Simulation summary

Compound & Space group & System & Functional & Remark & Highest zone-center phonon [cm⁻¹] & measured \\
\hline
KNaS & P6$_3$/mmc, No. 194 & - & GGA-PBEsol & without LO-TO splitting & 247 & - \\
2H-WS2 & P63/mmc & at 6 GPa & rev-vdW-DF2 & without LO-TO splitting & 448 & WS2 (P63/mmc) at ambient pressure: highest zone-centre phonon = 438.3 cm⁻¹ (powder, 300 K, infrared reflectance) \\
ordered Hf$_{0.75}$Zr$_{0.25}$Se$_{1.25}$Te$_{0.75}$ & P3m1, No. 156 & - & rVV10 & without LO-TO splitting & 232 & - \\
ZrSn$_3$O$_8$ & Pmmm, No. 47 & - & PET-OMAD-S (machine-learned potential) & without LO-TO splitting & 743 & - \\
Ti$_3$VCN & Imm2, No. 44 & - & MACE-MPA-0 (machine-learned potential) & without LO-TO splitting & 624 & - \\
ordered Hg$_{0.5}$Zn$_{0.5}$Se$_{0.75}$Te$_{0.25}$ & Cm, No. 8 & under biaxial strain of -2.4% in the (001) plane & GGA-PBEsol & without LO-TO splitting & 221 & - \\
ZnBiBr & Cmcm, No. 63 & - & r2SCAN+D3(BJ) & without LO-TO splitting & 191 & - \\
Ti$_4$MoCo$_3$ & P4/mmm, No. 123 & - & HSE & without LO-TO splitting & 334 & - \\